Simulation summary

TiNbRu$_{2}$ (Fm$\bar{3}$m), Mo replacing Ti, 12.5% Mo doping by DFT-PBEsol (remark: doubtful) -> density of states within about 0.4 eV of the Fermi level 0.880 states/eV per atom
HfTa$_{2}$C$_{3}$ (P$\bar{3}$m1), neutral vacancy on the Ta sublattice (site 1 of 3), 48-atom host supercell by DFT-PBEsol -> density of states within about 0.4 eV of the Fermi level 0.277 states/eV per atom
CsLuS$_{2}$ (R$\bar{3}$m), (11$\bar{2}$0) face, slab thickness = 8.1 Å by DFT-PBEsol -> electron affinity 1.6 eV
ordered PtS$_{0.5}$SeTe$_{0.5}$ (Pm), N replacing Se (site 1 of 2), site fraction 1/8 by PBE+D3(BJ) -> lattice constant a 4.956 Å, lattice constant b 3.752 Å, lattice constant c 6.480 Å, mean distance from the doped site to its 3 nearest neighbours 2.183 Å, change in volume per atom -1.820 %
CoNi$_{2}$Al$_{3}$ (P$\bar{3}$m1), neutral Ni-on-Al antisite (next to 2 Co and 6 Ni), 36-atom host supercell by DFT-PBEsol -> mean outward shift of the defect site's first shell of neighbours 0.012 Å, largest shift of a host atom 0.049 Å
B2 TiZn, (110) face, slab thickness = 13.2 Å by PBE+D2 -> work function 4.5 eV
ordered Sn$_{0.5}$Ge$_{0.5}$Se$_{2}$, 2D sheet by DFT-PBE -> ionization energy 5.8 eV
GeCrTe$_{3}$ (R$\bar{3}$) by PBE+D3(BJ) -> magnetic moment 0.6 μB per atom; vs lab value: net moment 0.6 μB/atom (roughly, at 2 K, by SQUID magnetometry, on a single crystal)
NbS$_{2}$Cl$_{2}$ (C2/m), 2D sheet, 2-layer by PBE+D3(BJ) -> mean distance to the nearest neighbour 2.328 Å, height between the outermost atoms 10.28 Å, mean spacing of the layers 6.219 Å
CdI2-type PtO$_{2}$, 2D sheet, 3-layer by vdW-DF-C09 -> calculated band gap 1.4 eV; vs lab value: PtO2 (P-3m1): band gap 1.3 eV (film, optical)
Na$_{2}$LiNi$_{3}$O$_{6}$ (P$\bar{1}$), (001) face, slab thickness = 18.6 Å by DFT-PBE (remark: doubtful: it includes the strain energy of another functional's geometry) -> surface energy 0.5 J/m²
VNiSi (F$\bar{4}$3m), (110) face, slab thickness = 5.8 Å by PET-OMat-S (machine-learned potential) -> surface energy 2.1 J/m²
CuPt-ordered In$_{0.5}$Ga$_{0.5}$Sb, (11$\bar{2}$0) face, slab thickness = 4.4 Å by DFT (LDA) -> surface energy 0.5 J/m²
CuAl$_{7}$ (Pmmm), (110) face, slab thickness = 6.8 Å by EAM (force field) -> surface energy 1.0 J/m²
Li$_{2}$MnCoAs$_{2}$ (P$\bar{4}$m2), (001) face, slab thickness = 18.7 Å by DFT (LDA) (remark: doubtful) -> work function 3.2 eV
Al$_{2}$BN$_{3}$, 2D sheet by PBE+D4 -> ionization energy 5.3 eV
FeNiB$_{2}$ (Pmn2$_{1}$), (100) face, slab thickness = 9.2 Å by BLYP (remark: doubtful) -> work function 4.8 eV
ZrVC$_{2}$ (P4/mmm) by DFT (LDA) -> lattice constant a 3.121 Å, lattice constant c 4.355 Å
FeNi$_{4}$ (Immm) by DFT (LDA) -> volume 10 Å³ per atom
ordered Hf$_{0.5}$Zr$_{0.5}$O$_{2}$ (P2$_{1}$/m), (010) face, slab thickness = 3.6 Å by PBE0@PBE -> ionization energy 7.8 eV
ordered W$_{0.5}$Mo$_{0.5}$N (P6$_{3}$/mmc) by DFT-PBEsol -> lattice constant a 2.828 Å, lattice constant c 11.42 Å
SnSi4C3Ge2 (Cm), neutral Ge interstitial, 30-atom cell, from the pure elements by SevenNet-l3i5 (machine-learned potential) -> formation energy 0.8 eV
chalcopyrite ZnGeP2 (I-42d) by r²SCAN+D3(BJ) -> formation energy -0.3 eV per atom; vs lab value: formation enthalpy -96.7 kJ/mol
La$_{2}$Si$_{2}$O$_{7}$ (P2$_{1}$/m), N replacing O (site 4 of 5), site fraction 1/28 by optB88-vdW -> net spin moment of the cell 1 μB, largest spin moment on one atom 0.860 μB
LiCu$_{3}$Al$_{4}$O$_{8}$ (C2), Pb replacing Al (site 1 of 3), site fraction 1/8 by DFT-r2SCAN -> calculated widest gap near the Fermi level 1.871 eV, calculated gap between filled and empty levels 0.000 eV
Ag$_{3}$AsO$_{4}$ (P$\bar{4}$3n) by DFT-r2SCAN -> lattice constant a 6.144 Å, density 6.622 g/cm³, mean distance to the nearest neighbour 1.959 Å, mean distance from As to its 4 nearest neighbours 1.711 Å; vs lab value: a = 6.12 Å (cubic (H2_1)), density 6.657 g/cm³ (298 K)
beta-NaFeO2-type LiInSe$_{2}$ by r²SCAN+rVV10 -> volume 26 Å³ per atom
InSbSTe$_{2}$ (R3m), 2D sheet, 3-layer by PBEsol+D3 -> calculated smallest direct gap 0.629 eV
ordered Ta$_{0.5}$Nb$_{0.5}$ (Pm$\bar{3}$m) by MACE-MPA-0 (machine-learned potential) -> bulk modulus 174 GPa
ordered Al$_{0.5}$Ga$_{0.5}$N (R$\bar{3}$m) by PET-OMAD-S+D3(BJ) (machine-learned potential) -> volume 9 Å³ per atom
Na$_{2}$Au$_{3}$ (Immm), (100) face, slab thickness = 9.5 Å by PBE+D3(BJ) -> density of states within about 0.2 eV of the Fermi level 0.190 states/eV per atom
InAlNSb (R3m), Si replacing N, site fraction 1/7 by DFT-PBE -> density of states within about 0.4 eV of the Fermi level 0.210 states/eV per atom